{"compound": "Nb2S3Se", "space_group": "P-3m1", "system": "P-3m1 order with 5% unlike pairs", "method": "vdW-DF-C09", "remark": "doubtful: it includes the strain energy of another functional's geometry", "ΔHf [eV per atom]": -1.24}
{"compound": "AgIn2", "space_group": "Fm-3m", "method": "DFT-r2SCAN", "computed E_gap [eV]": 0.00, "expt.": "AgIn2 (C16, I4/mcm): band gap 0 eV (a metal, no gap)"}
{"compound": "Fe2Ni3Pt3", "space_group": "P4mm", "method": "EAM (force field)", "GH [GPa]": 52.99, "E_Hill [GPa]": 145.2, "single-crystal elastic constant C11 [GPa]": 265.3, "single-crystal elastic constant C12 [GPa]": 154.5, "single-crystal elastic constant C13 [GPa]": 175.0, "single-crystal elastic constant C33 [GPa]": 183.7}
{"compound": "AsCdIZn", "space_group": "R3m", "system": "-3% biaxial strain in the (0001) plane", "method": "DFT-PBEsol", "frequency of the lowest Γ-point optical mode (negative values denote imaginary frequencies) [cm^-1]": 35.20}
{"compound": "cubic KBH4", "space_group": "F-43m", "system": "+2% uniaxial strain along [110], other dimensions held", "method": "GW (G0W0@PBE)", "computed smallest direct gap [eV]": 9.522}
{"compound": "Hf3N4Ti", "space_group": "Pm-3m", "method": "DFT-PBE", "electronic DOS in a window of about ±0.2 eV centered on the Fermi energy [states/eV per atom]": 0.397, "GH [GPa]": 164.7, "E_Hill [GPa]": 410.2, "single-crystal elastic constant C11 [GPa]": 574.1, "single-crystal elastic constant C12 [GPa]": 115.3, "single-crystal elastic constant C44 [GPa]": 131.7}
{"compound": "Hf2KLaO6", "space_group": "Amm2", "method": "GW (G0W0@PBEsol)", "computed smallest direct gap [eV]": 5.913}
{"compound": "N2PbV", "space_group": "R-3m", "method": "LAK", "computed E_gap [eV]": 0.00}
{"compound": "Co2KO6Sc", "space_group": "P4/mmm", "system": "on the lattice of KYCo2O6", "method": "DFT-PBEsol", "electronic DOS in a window of about ±0.2 eV centered on the Fermi energy [states/eV per atom]": 0.537, "spin polarization near EF [%]": -41.70, "maximum spin magnetic moment on a single atom [Bohr magnetons]": 1.179}
{"compound": "F4MnNi", "space_group": "P-4m2", "method": "DFT-r2SCAN", "maximum spin magnetic moment on a single atom [Bohr magnetons]": 4.620}
{"compound": "GeO2Sn", "space_group": "Cmc2_1", "method": "rev-vdW-DF2", "V/N [Å3/atom]": 16.5}
{"compound": "Mg3ZnTe4", "space_group": "Cmmm", "method": "DFT-PBEsol", "computed E_gap [eV]": 0.21}
{"compound": "Mg3SnO4", "space_group": "Cm", "method": "MACE-MPA-0 (machine-learned potential)", "ΔHf [eV per atom]": -2.34}
{"compound": "CdHgS2", "space_group": "P-4m2", "method": "MACE-MPA-0 (machine-learned potential)", "V/N [Å3/atom]": 26.7}
{"compound": "Ba2F6Sr", "space_group": "P-3m1", "system": "+3.38% shear strain between [0001] and [11-20]", "method": "DFT-r2SCAN", "remark": "doubtful: it includes the strain energy of another functional's geometry", "E(ε) − E(0) [meV/atom]": 1.916}
{"compound": "diamond-structure Pb", "space_group": "Fd-3m", "method": "DFT-PBE", "V/N [Å3/atom]": 43.5, "expt.": "Pb (Fm-3m): volume 30.33 Å³/atom (diffraction)"}
{"compound": "AlIn3O6", "space_group": "R3", "method": "HSE06@PBE", "computed E_gap [eV]": 3.05}
{"compound": "NiPd", "space_group": "Pm-3m", "method": "DFT-PBE", "electronic DOS in a window of about ±0.2 eV centered on the Fermi energy [states/eV per atom]": 1.415, "mean magnitude of the group velocity on the Fermi surface [10⁵ m/s]": 2.994, "spin polarization near EF [%]": -64.83, "maximum spin magnetic moment on a single atom [Bohr magnetons]": 0.801, "relative total energy (C2/m phase taken as zero) [meV/atom]": 39.34}
{"compound": "GeN4SiZn2", "space_group": "Pc", "system": "+2.4% uniaxial strain along [001]", "method": "DFT-PBEsol", "E(ε) − E(0) [meV/atom]": 5.413, "longitudinal stress in uniaxial tension (+) or compression (−) [GPa]": 6.853}
{"compound": "Cu2Ni", "space_group": "I4/mmm", "method": "DFT-PBE", "D_calc [g/cm3]": 8.924, "avg. NN distance rNN [Å]": 2.517, "length of lattice vector a [Å]": 2.537, "unit-cell parameter c [Å]": 10.74, "average distance from the Cu site to its 12 nearest neighbors [Å]": 2.541}
{"compound": "CrCsP2Se7", "space_group": "C2", "system": "+0.5% uniaxial strain along [100]", "method": "PBE0", "computed E_gap [eV]": 2.83}
{"compound": "CsI", "space_group": "P6_3/mmc", "system": "at 1 GPa", "method": "PET-MAD-S 1.6 (machine-learned potential)", "V/N [Å3/atom]": 53.3, "expt.": "CsI (Pm-3m) at ambient pressure: volume 47.62 Å³/atom (diffraction)"}
{"compound": "w-BN", "system": "+1% biaxial strain in the (10-10) plane", "method": "PET-OMat-S (machine-learned potential)", "remark": "without LO-TO splitting", "maximum zone-center phonon frequency (no LO-TO splitting) [cm^-1]": 1097, "expt.": "unstrained BN (hexagonal, P63/mmc): highest zone-centre phonon 1370 cm⁻¹ (Lorentz oscillator parameters from literature infrared data)"}
{"compound": "C2MoTa", "space_group": "P4/mmm", "method": "DFT-PBEsol", "V/N [Å3/atom]": 10.6}